Computed values

[DFT (PBE)] ordered Ta0.5Nb0.5P (space group P3m1, No. 156): density of states within about 0.4 eV of the Fermi level = 0.586 states/eV per atom
[DFT (PBE)] Ba3ZrTi2O9 (space group Amm2, No. 38), uniaxial [100] strain of -3%: longest distance from Zr to its first shell of neighbours = 2.293 Å, mean transverse strain = 1.535 %
[DFT (PBE)] high-temperature clinoenstatite (MgSiO3) (space group C2/c), -0.5% uniaxial strain along [100]: lowest optical phonon at the zone centre (negative if imaginary) = 115.2 cm⁻¹, mean electronic relative permittivity = 2.782, long-wavelength refractive index (mean over directions) = 1.668; vs experiment: unstrained MgSiO3 (Pbca): electronic permittivity 2.69 (along b, 60 K, polarised infrared reflectance); unstrained MgSiO3 (enstatite (orthorhombic)): refractive index 1.65 (at 589 nm, single value)
[r2SCAN meta-GGA] Na3VO4 (space group I-42m, No. 121): volume = 14.7 Å³ per atom
[PBEsol+D3(BJ)] In2CuSn (space group C2/m), at 1.5 GPa: density of states within about 0.2 eV of the Fermi level = 0.375 states/eV per atom, mean Fermi velocity = 11.46 10⁵ m/s
[revTPSS] Pd6AlBBi (space group P-6), -1.2% uniaxial strain along [0001]: calculated band gap = 0.00 eV
[DFT-LDA] RuWO5 (space group Amm2, No. 38): calculated band gap = 0.00 eV
[PET-MAD-S 1.6 (machine-learned potential)] Ti4VC2N3 (space group R3m, No. 160): volume = 9.6 Å³ per atom
[HSEsol] ordered InSb0.25As0.75 (space group P-43m, No. 215), (001) in-plane biaxial strain of +3% (remark: doubtful: the step to a band edge, which was taken from another method's bands, may not hold here): calculated band gap = 0.00 eV
[DFT-LDA] half-Heusler ScPdSb (space group F-43m, No. 216) (remark: doubtful: the gap is so narrow that the bands may be inverted): hole mass (harmonic mean over directions) = 0.292 m_e
[PBEsol+D3] Al4Se3S (space group P3m1): electron effective mass = 0.70 electron masses
[MACE-MPA-0 (machine-learned potential)] CaCrO4 (space group I41/amd, No. 141): volume = 14.4 Å³ per atom; vs experiment: volume 13.89 Å³/atom (diffraction)
[PET-OMat-S (machine-learned potential)] VRuSi (space group P-62m): volume = 13.7 Å³ per atom
[DFT (PBE)] TiSnSSe3, free-standing 2D crystal, -2% uniaxial strain along the shortest lattice vector (remark: without LO-TO splitting): highest zone-center phonon = 343 cm⁻¹
[PBE+D3(BJ)] InVP2Cl2 (space group Amm2, No. 38): formation energy = -0.43 eV per atom
[PET-OMat-S (machine-learned potential)] Ni2CuAg (space group Amm2): bulk modulus = 146 GPa
[Stillinger-Weber (force field)] ordered Zn0.75Hg0.25Te (space group P63mc, No. 186): bulk modulus = 51 GPa
[DFT (PBEsol)] L12 CuNi3, under 4 GPa pressure: lattice constant a = 3.465 Å, density = 9.566 g/cm³, mean distance to the nearest neighbour = 2.450 Å, shortest distance from Ni to its first shell of neighbours = 2.450 Å, longest distance from Ni to its first shell of neighbours = 2.450 Å, change in volume = -1.792 %
[MACE-MPA-0+D3(BJ) (machine-learned potential)] SiTeO4 (space group Cmmm): formation energy = -1.80 eV per atom
[SevenNet-l3i5 (machine-learned potential)] NbAg (space group Pmma, No. 51): volume = 17.7 Å³ per atom
[DFT (PBE)] Au3Bi3In2Sn (space group P3m1), +3% biaxial strain in the (0001) plane, other dimensions held (remark: doubtful): energy relative to the unstrained cell = 18.14 meV/atom
[MACE-MPA-0 (machine-learned potential)] EuZnSi (space group Immm, No. 71): lowest optical phonon at the zone centre (negative if imaginary) = 55.60 cm⁻¹
[DFT (PBE)] CuZnO2 (space group Ima2, No. 46): volume = 12.0 Å³ per atom
[DFT (PBEsol)] Li12Mn4SO11 (space group Amm2, No. 38) (remark: not the ground state): largest spin moment on one atom = 2.896 μB